Simulation summary

With HSEsol, we obtain for rock-salt EuSe (space group Fm-3m) a computed Eg (direct) of 0.94 eV.
With CAM-B3LYP, we obtain for TiS3 (space group P21/m) (on the r2SCAN+rVV10 structure) a computed Eg (direct) of 3.91 eV. Measurements on TiS3 (P21/m) find a band gap of 0.9 eV (77 K, photocurrent spectroscopy).
Calculations on cotunnite (PbCl2) (space group Pnma) (on the r2SCAN+rVV10 structure) with LC-ωPBE yield a computed Eg (direct) of 9.85 eV. As measured, it has a band gap of 4.86 eV (probably a direct gap, at an unstated temperature, from optical spectra, on microcrystals embedded in NaCl).
Calculations on P2Se5 (space group P21/c) (on the r2SCAN+rVV10 structure) with HSE06 with spin-orbit coupling yield a computed Eg (direct) of 1.97 eV.
Calculations on rock-salt LiBr (on the r2SCAN structure) with mBJ yield a computed Eg (direct) of 6.99 eV. In the lab, it shows a band gap of 7.6 eV.
Calculations on alpha-Sb5O7I (on the r2SCAN+rVV10 structure) with G₀W₀@PBE yield a computed Eg (direct) of 4.04 eV. When it is measured, the optical gap is 3.3 eV (2MC, single crystal, 298 K, optical absorption edge).
Calculations on berthierite (FeSb2S4) with vdW-DF-cx yield a computed Eg (direct) of 0.48 eV.
With DD-r2SCANH with spin-orbit coupling, we obtain for RbSc(SeO3)2 (space group P63mc) (on the r2SCAN structure) a computed Eg (direct) of 7.67 eV. Experiment gives it an optical gap of 4.9 eV (298 K, UV-vis diffuse reflectance).